[SevenNet-0 (machine-learned potential)] ZrGeSi2O8 (space group #6) (remark: without LO-TO splitting): ω_max(Γ) = 863 cm⁻¹
[GGA-PBE] Pb2SSe (space group #166), at 1.5 gigapascals (remark: without LO-TO splitting): ω_max(Γ) = 188 cm⁻¹
[MACE-MPA-0 (machine-learned potential)] Sr3BAsO3 (space group #194) (remark: without LO-TO splitting): ω_max(Γ) = 1193 cm⁻¹
[PBE+D3(BJ)] Zn2NI (space group #156) (remark: without LO-TO splitting): ω_max(Γ) = 582 cm⁻¹
[EAM (force field)] intermetallic TaW2 (space group #69), biaxially strained by -0.75% in the (001) plane (remark: without LO-TO splitting): ω_max(Γ) = 200 cm⁻¹
[MACE-MPA-0 (machine-learned potential)] LiMg6InO8 (space group P4/mmm) (remark: without LO-TO splitting): ω_max(Γ) = 642 cm⁻¹
[MACE-MPA-0 (machine-learned potential)] marcasite-type iron diphosphide, biaxially strained by +1.5% in the (001) plane (remark: without LO-TO splitting): ω_max(Γ) = 396 cm⁻¹
[GGA-PBEsol] aluminum indium nitride (AlInN2) (space group #115) (remark: without LO-TO splitting): ω_max(Γ) = 628 cm⁻¹
[PET-MAD-S 1.6 (machine-learned potential)] intermetallic CaZrAg2Pb2 (space group #189) (remark: without LO-TO splitting): ω_max(Γ) = 220 cm⁻¹
[GGA-PBEsol] aluminum nitride, biaxially strained by +0.8% in the (11-20) plane (remark: without LO-TO splitting): ω_max(Γ) = 705 cm⁻¹; vs expt.: AlN (F-43m): highest zone-centre phonon 646 cm⁻¹ (film, infrared spectroscopic ellipsometry)
[GGA-PBE] HfSiGe2 (space group #115) (remark: without LO-TO splitting): ω_max(Γ) = 318 cm⁻¹
[PET-OMat-S (machine-learned potential)] intermetallic MoCo2 (space group #194) (remark: without LO-TO splitting): ω_max(Γ) = 391 cm⁻¹
[r²SCAN] potassium thorium copper sulfide (KThCuS3) (space group #63) (remark: without LO-TO splitting): ω_max(Γ) = 334 cm⁻¹
[PET-OMat-S (machine-learned potential)] Ta2WCN2 (space group #187) (remark: without LO-TO splitting): ω_max(Γ) = 684 cm⁻¹
[PET-OMat-S (machine-learned potential)] intermetallic Lu3Pt2PdBi3 (space group #44) (remark: without LO-TO splitting): ω_max(Γ) = 142 cm⁻¹
[r²SCAN] Cu3Au-type TiPt3 (remark: without LO-TO splitting): ω_max(Γ) = 172 cm⁻¹
[GFN1-xTB (tight binding)] GeSn7 (space group #215) (remark: without LO-TO splitting): ω_max(Γ) = 221 cm⁻¹
[LDA] PbBrI (space group #156), under biaxial strain of +1.6% in the (0001) plane, other dimensions fixed (remark: without LO-TO splitting): ω_max(Γ) = 127 cm⁻¹
[PET-OMat-S (machine-learned potential)] intermetallic WRe7 (space group #47) (remark: without LO-TO splitting): ω_max(Γ) = 183 cm⁻¹
[SevenNet-l3i5 (machine-learned potential)] intermetallic NbVCo3Cu3 (space group #115) (remark: without LO-TO splitting): ω_max(Γ) = 265 cm⁻¹
[GFN1-xTB (tight binding)] Mo3S4Se2, isolated sheet, in-plane strain: -1%, biaxial (remark: without LO-TO splitting): ω_max(Γ) = 395 cm⁻¹
[PBE+D3(BJ)] tantalum diselenide (space group #194), biaxially strained by +0.75% in the (0001) plane (remark: without LO-TO splitting): ω_max(Γ) = 260 cm⁻¹
[GGA-PBEsol] lithium indium antimonide (Li2InSb) (space group #123) (remark: without LO-TO splitting): ω_max(Γ) = 284 cm⁻¹
[MACE-MPA-0 (machine-learned potential)] SnZn2SeTe2 (space group Cm) (remark: without LO-TO splitting): ω_max(Γ) = 182 cm⁻¹